DFT results

Crystal & Space group & System & Theory & Remark & Mean atomic volume [A^3/atom] & observed \\
\hline
Hg$_5$CdTe$_6$ & Pm, no. 6 & - & AM05 & - & 35.0 & - \\
Co2Ir & I4/mmm & - & MACE-MPA-0 (machine-learned potential) & not the ground state & 12.3 & - \\
β-Ti & - & - & PBE & - & 17.3 & volume = 17.68 Å³/atom (298 K, diffraction) \\
TaWMo2Si8 & Cmm2 & - & PBE & - & 13.9 & - \\
ordered W$_{0.25}$Mo$_{0.75}$Te$_2$ & Imm2, no. 44 & +1.5% uniaxial strain along [001] & rVV10 & - & 26.8 & - \\
TiKRbCl$_6$ & F$\bar{4}$3m, no. 216 & +0.5% uniaxial strain along [001] & PET-OMAD-S (machine-learned potential) & - & 26.4 & - \\
BaYFe$_3$O$_7$ & Cmm2 & - & PBE+U & - & 15.3 & - \\
TaLa$_2$KO$_6$ & P4mm, no. 99 & - & PBE & - & 15.6 & - \\
α-alane (AlH$_3$) & - & -2.25% biaxial strain in the (10-10) plane & PBE & - & 8.2 & unstrained AlH3 (Pnnm): volume = 9.52 Å³/atom (293 K, diffraction) \\
Li4Cl3Br & C2/m & +1.2% biaxial strain in the (010) plane & PET-OMat-S+D3(BJ) (machine-learned potential) & - & 17.1 & - \\
ordered Si$_{0.5}$Ge$_{0.4}$Sn$_{0.1}$ & R3m, no. 160 & - & PBEsol & - & 22.3 & - \\
AlGa$_2$N$_3$ & I$\bar{4}$m2, no. 119 & - & vdW-DF-cx & - & 11.3 & - \\
SnBaO$_2$Te & P4/mmm, no. 123 & - & r2SCAN+D3(BJ) & - & 21.8 & - \\
ZrHfBa$_2$O$_6$ & Fm$\bar{3}$m, no. 225 & -3% biaxial strain in the (001) plane & PBEsol & - & 13.9 & - \\
MoSeTe & P6$_3$mc, no. 186 & - & PBE+D3(BJ) & - & 21.8 & - \\
SnMgSe$_2$ & P4mm, no. 99 & - & LDA & - & 25.3 & - \\
HfSnO4 & Pmmn & - & PBE & - & 11.7 & - \\
Tl3AsSe3 & R3m & -1% biaxial strain in the (10-10) plane & WC & - & 28.2 & unstrained Tl3AsSe3 (R3m): volume = 28.50 Å³/atom (diffraction) \\
CrMgF$_4$ & Cmmm, no. 65 & - & MACE-MPA-0 (machine-learned potential) & - & 12.6 & - \\
NiCoSi$_4$ & R$\bar{3}$m, no. 166 & +3% uniaxial strain along [0001] & rev-vdW-DF2 & - & 13.1 & - \\
CdCaO$_2$ & P4/mmm, no. 123 & - & SevenNet-l3i5 (machine-learned potential) & - & 13.9 & - \\
antiperovskite GaCr$_3$N & - & - & LAK & doubtful: a missing or small moment may come from starting with too little spin, or none & 11.4 & - \\
alpha-BeBr$_2$ & - & - & PBE+D3(BJ) & - & 26.5 & volume = 26.77 Å³/atom (diffraction) \\
VTaCN & P$\bar{6}$, no. 174 & - & PBEsol & - & 10.5 & - \\